At the TPSS level, 2H-MoS2 (P63/mmc) shows a computed widest gap near the Fermi level of 0.774 eV and a computed gap between filled and empty levels of 0.774 eV.
At the DFT-PBEsol level, Ba_{Pb} in tetragonal TiPbO3 (1 of 6 replaced) shows a computed widest gap near the Fermi level of 1.799 eV and a computed gap between filled and empty levels of 1.799 eV.
At the PBE+D2 level, Te_{P} (next to 3 Li and 6 Mg) in hexagonal LiMgP (P-62m) (Te doping level: 5.56%) shows a computed widest gap near the Fermi level of 0.304 eV and a computed gap between filled and empty levels of 0.000 eV. In the lab, undoped LiMgP (F-43m) shows a band gap of 2.43 eV (optical).
According to non-SCC DFTB+LJ (tight binding), a freestanding sheet of BN has a computed widest gap near the Fermi level of 3.925 eV and a computed gap between filled and empty levels of 3.925 eV.
At the DFT (LDA) level, neutral V_{O} (next to 1 Si and 2 Sn) in orthorhombic ordered Sn0.5Si0.5O2 (Cmmm) (24-atom supercell at +2% (001) epitaxial strain, {001} in tetragonal indexing) shows a computed widest gap near the Fermi level of 2.049 eV and a computed gap between filled and empty levels of 2.049 eV.
At the RPBE level, Cd substituting for Cu (site 2 of 2) in Cu2S3O12 (R-3) (1 in 4) shows a computed widest gap near the Fermi level of 4.162 eV and a computed gap between filled and empty levels of 0.000 eV.
At the DFT-PBEsol level, tetragonal ordered Hf0.5Ti0.5O2 (I-4m2) shows a computed widest gap near the Fermi level of 2.252 eV and a computed gap between filled and empty levels of 2.252 eV. Experimentally, Hf0.5Ti0.5O2 (orthorhombic, Pbcn) has an optical gap of 3.42 eV (nanostructure, nanocrystalline sputtered film, allowed indirect transition, optical transmission).
According to r²SCAN+D3(BJ), Al4P3As (R3m) has a computed widest gap near the Fermi level of 1.679 eV and a computed gap between filled and empty levels of 1.679 eV.
According to DFT-r2SCAN, a neutral S vacancy (site 1 of 5) in W4S5Se3 (P3m1) (36-atom cell) has a computed widest gap near the Fermi level of 0.549 eV and a computed gap between filled and empty levels of 0.549 eV.
At the HSE06@PBE level, LiGe2N3 (Cmc21) shows a computed widest gap near the Fermi level of 4.361 eV and a computed gap between filled and empty levels of 4.361 eV. As measured, it has a band gap of 3.9 eV (powder, diffuse reflectance).
According to DFT-HSE06, neutral Sr_{i} in cubic ordered Ba0.75Sr0.25S (Pm-3m) (32 atoms per supercell) has a computed widest gap near the Fermi level of 2.794 eV, a net spin moment of the cell of 2 μB and a largest spin moment on one atom of 0.057 μB.
According to optB86b-vdW, orthorhombic SnZr2SrBa2O9 (Cmmm) has a computed widest gap near the Fermi level of 3.693 eV and a computed gap between filled and empty levels of 3.693 eV.
According to DFT-r2SCAN, N_{O} (3-fold site) in monoclinic Mg2C2O3S3 (C2) (1 of 9 replaced) has a computed widest gap near the Fermi level of 2.111 eV and a computed gap between filled and empty levels of 0.714 eV.
According to DFT-PBE, Sn substituting for Bi in Li2NbBiO6 (R3) (1 in 4) has a computed widest gap near the Fermi level of 1.797 eV and a computed gap between filled and empty levels of 0.000 eV.
According to DFT-PBEsol, orthorhombic IrS2 (Pnma) has a computed widest gap near the Fermi level of 0.507 eV and a computed gap between filled and empty levels of 0.507 eV. Measurements on it find an optical gap of 0.9 eV (orthorhombic, polycrystal, p-type).
At the PBEsol+D3(BJ) level, tetragonal ordered ZnSe0.5Te0.5 (P-4m2) shows a computed widest gap near the Fermi level of 1.153 eV and a computed gap between filled and empty levels of 1.153 eV. As measured, ZnSe0.5Te0.5 (alloy, F-43m) has a band gap of 2.12 eV.
According to HSE06@PBE, tetragonal ordered InP0.75Sb0.25 (I-42m) has a computed widest gap near the Fermi level of 0.870 eV and a computed gap between filled and empty levels of 0.870 eV.
According to HSE06@PBE, monoclinic SiO2 (C2) has a computed widest gap near the Fermi level of 7.610 eV and a computed gap between filled and empty levels of 7.610 eV. When SiO2 (phase not stated) is measured, the band gap is 9.0 eV (indirect).
According to HSE03, a neutral S vacancy (site 1 of 6) in SnPS3 (Pc) (40-atom cell) has a computed widest gap near the Fermi level of 2.552 eV and a computed gap between filled and empty levels of 2.552 eV.
At the PBEsol+D3 level, neutral V_{O} (next to 3 Al and 1 Cu) in hexagonal Al2CuAuO4 (P-6m2) (32 atoms per supercell) shows a computed widest gap near the Fermi level of 1.341 eV and a computed gap between filled and empty levels of 1.341 eV.
According to rSCAN, neutral C_{i} in 2H-SiC (P63mc) (36 atoms per supercell) has a computed widest gap near the Fermi level of 0.475 eV and a computed gap between filled and empty levels of 0.358 eV. In the lab, undoped SiC (2H, P63mc) shows a band gap of 3.2 eV.
At the HSE06@PBE level, SnSi5C6 (P3m1) shows a computed widest gap near the Fermi level of 1.591 eV and a computed gap between filled and empty levels of 1.591 eV.
According to DFT-HSE06, O substituting for N (next to 1 Al, 2 Ga and 1 Sc) in ScGaAl2N4 (Pm) (under +1.6% of biaxial strain in the (001) plane ({10-10} on the underlying hexagonal axes), 25% O) has a computed widest gap near the Fermi level of 1.754 eV, a computed gap between filled and empty levels of 0.000 eV, a net spin moment of the cell of 0.952 μB and a largest spin moment on one atom of 0.155 μB.
According to DFT-r2SCAN, Si substituting for In (next to 2 As and 2 P) in In3Ga3PAs5 (Pmm2) (1 in 6) has a computed widest gap near the Fermi level of 0.228 eV and a computed gap between filled and empty levels of 0.000 eV.